Within r2SCAN+rVV10, harmonic, La3ZnSi2 [#63] (element: Zn) is found to have an RMS displacement of Zn along one axis at 298 K (r2SCAN) of 0.102 angstrom.
Sn4SeS3 [#2] was studied in r2SCAN+rVV10, where its calculated band-gap energy equals 0.90 eV. As measured, SnS0.75Se0.25 (alloy, orthorhombic, Pnma) has a smallest direct gap of 1.2 eV (film, UV-Vis transmission).
Within r2SCAN+U, the magnesium metavanadate (110) surface [#2] is found to have a surface energy of 0.50 J/m^2.
Within PBE0, orthorhombic indium molybdate is found to have an atomic volume of 18.8 Å^3/atom.
LuAgSn [P-62m] was studied in r²SCAN, where its calculated band-gap energy equals 0.00 eV.
Mg2PN3 [Cmc21] was studied in derived from AMSET without the carriers' screening of phonons (r2SCAN's bands fitted to HSE06's, with spin-orbit coupling), and from the phonons' Boltzmann equation (r2SCAN+rVV10), where its ZT_max (n-type, T = 600 K, κph scaled from 300 K) equals 0.0338.
barium germanate [#19] was studied in harmonic phonons in HSE06 (as a correction to r2SCAN's), where its rms vibrational amplitude of barium along a single axis at 298 K with the HSE06 hybrid functional equals 0.105 angstrom and its average vibrational frequency of Ba (HSE06) equals 90 cm^-1.
double perovskite cesium sodium bismuth chloride was studied in r2SCAN+rVV10, averaged at 300 K, where its mean hole effective mass mh* equals 2.81 m0.
the LaIr2Al2 (102) surface [#129] was studied in r²SCAN, where its surface energy equals 1.64 J/m^2.
Within r2SCAN+rVV10, the Li4La3Sb4 (012) surface [#71] is found to have a surface energy of 0.87 J/m^2.
Within r²SCAN, chromium monophosphide [#62] is found to have a volumetric mass density of 4.95 g/cc, an energy relative to the most stable decomposition products of -95 meV/atom, an atomisation energy per atom of 4.01 eV/atom and a N(EF) of 0.21 per eV per atom. When it is measured, the density is 5.49 g/cm³ (theoretical density).
Within AMSET without the carriers' screening of phonons (r2SCAN's bands fitted to HSE06's, with spin-orbit coupling), Zn2TeSe [#160] is found to have a relative contribution of polar optical phonons to hole scattering in the pure crystal at 600 K of 94 %, a p-type power factor anisotropy at 600 K (AMSET, best-axis peak over worst-axis value at the same doping) of 10.1, a p-type PF_max (AMSET, best axis, 600 K) of 10.7 μW/(cm K²), an AMSET electrical conductivity at 600 K for a hole concentration of 10¹⁹ cm⁻³ of 61 S/cm and an AMSET carrier mobility at a p-type doping level of 10¹⁹ cm⁻³ and T = 600 K of 38 cm²/Vs.
Within r2SCAN with independent particles and HSE06's gap, where absorption reaches 1 per μm, Hg3BeS4 [I-42m] is found to have an absorption onset (α = 1 μm⁻¹) of 1.42 eV.
Within r²SCAN, CuMg2AlS4 [#121] is found to have a formation enthalpy of -1.29 eV/atom.
Within HSE06, AlSiTe3 [P-31m] is found to have a calculated direct gap Eg^dir of 1.88 eV.
phosphorus oxynitride [#9] was studied in r2SCAN+rVV10, where its atomic volume equals 12.2 Å^3/atom.